tetragonal Rb2GeBr2F4 in No. 139 by HSE06 -> calculated minimum vertical gap between the valence and conduction bands 4.84 eV
tetragonal SrHfO3 by r2SCAN -> E_form -3.65 eV per atom; vs lab value: SrHfO3 (monoclinic): formation enthalpy -1827 kJ/mol
CuV4O11 in Cm by r2SCAN+U -> calculated Kane energy parameter of the lowest vertical band-to-band transition 0.57 eV, calculated energy of the absorption threshold above the fundamental gap 0.31 eV, 589 nm birefringence 0.192, refractive index at a wavelength of 589 nm 3.09
Ga4GeSb2Te in I-42m by G0W0@r2SCAN, with spin-orbit coupling where it matters, averaged at 300 K, over all directions -> average hole effective mass (G0W0) 0.293 m_0
rock-salt SrO in No. 225 by HSE06 -> calculated minimum vertical gap between the valence and conduction bands 4.88 eV, calculated E_gap with SO coupling 4.77 eV; vs lab value: smallest direct gap 5.79 eV (NaCl structure, 2 K, at X), band gap 5.8 eV
rhombohedral BaZn(CO3)2 in No. 148 by r2SCANh -> volume 12.3 A^3/atom
stannite-type Cu2ZnSiS4 by r2SCAN -> magnetic moment 0.00 μ_B/atom
tetragonal Be2GeSiP4 in No. 82 by perturbation theory (r2SCAN) -> ε∞ (AMSET input) 9.1
hexagonal intermetallic CaNi5 in No. 191 by r2SCAN -> shear modulus of elasticity 72 GPa, modulus of elasticity 184 GPa
rhombohedral Sb2SeS2 in No. 166 by HSE06+D3 -> calculated minimum vertical gap between the valence and conduction bands 0.69 eV, calculated E_gap with SO coupling 0.57 eV, density ρ 5.38 g/cm³, E_hull (compound itself excluded from the hull) 85 meV/atom; vs lab value: Sb2SeS2 (alloy, Pnma): band gap 1.42 eV (film, optical transmission)
tetragonal nickel gallium arsenide Ni6GaAs (0 0 1) surface in No. 123 by r2SCAN -> surface energy per unit area 1.84 J m⁻²
monoclinic Cd3Te2S in No. 9 by r2SCAN with independent particles and HSE06's gap, where absorption reaches 1 per μm -> photon energy at α = 1 × 10⁴ cm⁻¹ 1.73 eV
tetragonal dysprosium rhodium silicide DyRh2Si2 (1 1 2) surface in No. 129 by r2SCAN -> work function Φ 4.28 eV
tetragonal silver indium gallium telluride Ag2InGaTe4 in No. 82 by r2SCAN -> aa component of the lattice thermal conductivity tensor at 300 K (BTE with r2SCAN force constants) 1.73 W/m·K, κ_lat,b (300 K, BTE, r2SCAN) 1.73 W/m·K, c-axis lattice thermal conductivity at 300 K from the Boltzmann transport equation with r2SCAN 1.64 W/m·K, r2SCAN BTE mean free path Λ50 at 50% thermal conductivity accumulation at 300 K 106.4 nm, mean κ_lat at 300 K with no phonon–isotope scattering (r2SCAN phonon BTE) 1.70 W/m·K, Γ_4ph/Γ_total of heat-carrying phonons at 300 K (r2SCAN, BTE) 24.5 %
LiZn2AlSe4 in I-42m by HSE06 -> volume 23.0 A^3/atom
Bi2O2S in I4/mmm by r2SCAN+rVV10 with the gap of HSE06, with independent particles -> imaginary part of the film's refractive index at 248 nm 2.41, refractive index n of the film at 248 nm 3.06